First-principles data

- Hf2PNS (space group P-3m1): r2SCAN+rVV10 mean atomic volume 18 Å³/atom
- B2 MnNi: r²SCAN crystal density 7.58 g/cm^3, energy above the convex hull of competing phases -65 meV atom⁻¹, crystal binding energy relative to isolated atoms 4.23 eV atom⁻¹, density of states at the Fermi energy 0.51 per eV per atom
- Ba2HfReN5 (space group #11): r²SCAN net magnetic moment μ 0.0 μ_B/atom
- TaCo3 (space group P63/mmc): r²SCAN crystal density 12.46 g/cm^3, density of states at the Fermi energy 0.599 per eV per atom [experiment: TaCo3 (α, Cu3Au type, Pm-3m): density = 12.25 g/cm³ (X-ray density, metastable phase, X-ray diffraction)]
- SrCO3 (space group #190): r²SCAN bulk modulus K 46 GPa [experiment: SrCO3 (strontianite (aragonite type), Pnma): bulk modulus = 59 GPa (single crystal, 298 K, adiabatic, from single-crystal stiffnesses, Brillouin spectroscopy)]
- NbO-type ReN: r²SCAN mean atomic volume 11 Å³/atom
- NiCo2SnO6 (space group #146): r2SCAN+U+rVV10 maximum local magnetic moment 1.64 Bohr magnetons, saturation magnetization 0.24 T, FM stabilisation energy against the most favourable competing order 15 meV per magnetic atom
- K4BN2Cl (space group #65), non-spin-polarized: r²SCAN calculated E_g (direct) 0.97 eV
- YNbF6 (space group #11): r²SCAN calculated bandgap energy 1.1 eV
- NaBaMnRuO6 (space group #216): HSE06 calculated bandgap energy 0.8 eV
- ZnSc2S4 thiospinel: HSE06 calculated bandgap energy 1.6 eV [experiment: optical gap = 2.1 eV (at 300 K, by optical measurement)]
- Zr2AuIn2 (space group P-4m2): r²SCAN formation energy per atom -0.5 eV atom⁻¹
- Bi2Sn3Te2S4 (space group #166): G0W0@HSE06 with spin-orbit coupling E_inv (G0W0, negative for inverted bands) -0.03 eV, G₀W₀ margin of the topological class 0.03 eV, persistent inversion energy in the single-shot GW approximation 0.00 eV
- PmScSiO5 (space group #15): r²SCAN (remark: 4f levels left out) calculated bandgap energy 5.0 eV
- YMg2Pt (space group #63): r²SCAN mean atomic volume 22 Å³/atom
- BaFe6As4O20 (space group #6): r2SCAN+U (remark: the magnetic order is undecided) maximum local magnetic moment 3.88 Bohr magnetons, saturation magnetization 0.24 T, FM stabilisation energy against the most favourable competing order -171 meV per magnetic atom
- SrV3NSe4 (space group #59): HSE06 mean atomic volume 20 Å³/atom
- Tc3Mn3Sn2 (space group #38): r²SCAN crystal density 9.03 g/cm^3, energy above the convex hull of competing phases 86 meV atom⁻¹, crystal binding energy relative to isolated atoms 4.33 eV atom⁻¹, density of states at the Fermi energy 0.63 per eV per atom
- Ni2Co2SeS7 (space group P1): r²SCAN shear modulus G 67 GPa, elastic modulus 164 GPa
- MgBO2F (space group #14): G0W0@r2SCAN calculated smallest vertical QP gap minus fundamental QP gap (G₀W₀ without e–h interaction) 0.23 eV
- RbNa4Hf3Ti4Te14 (space group P-3m1), (0001) surface: r²SCAN surface energy σ 0.0 J/m2
- CdMnO3 (space group #167), (10-14) surface: r2SCAN+U VBM depth below vacuum 6.6 eV
- SrIr2O5 (space group #2): r2SCAN+rVV10 net magnetic moment μ 0.0 μ_B/atom
- CaSeO4 (space group #63): HSE06 calculated E_g (direct) 5.91 eV, calculated E_gap with SO coupling 5.91 eV